First-principles data

formula  symmetry  case  theory  PBEsol-BTE ⟨κ_lat⟩ at 300 K [W m-1 K-1]  lattice thermal conductivity along the least conductive direction at 300 K (BTE, PBEsol) [W m-1 K-1]  ratio of highest to lowest directional lattice thermal conductivity at 300 K from the Boltzmann transport equation with PBEsol  average phonon linewidth-to-frequency ratio at 300 K from the Boltzmann transport equation with PBEsol [%]  relative contribution of phonon coherences to the lattice thermal conductivity at 300 K (BTE, PBEsol) [%]  orientation-averaged lattice thermal conductivity κ_lat including grain-boundary scattering (d = 20 nm, T = 300 K, PBEsol-BTE) [W m-1 K-1]  measured
CuBeAlO3  R3m  temperature: 300, grain: 20  Boltzmann equation in PBEsol  69.01  62.40  1.16  1.17  0.30  17.39  -
cubic KTaO3  -  temperature: 300, grain: 20  Boltzmann equation in PBEsol  11.66  11.66  1.00  2.16  5.61  7.98  thermal conductivity = 13.4 W/(m K) (300 K, 3-omega)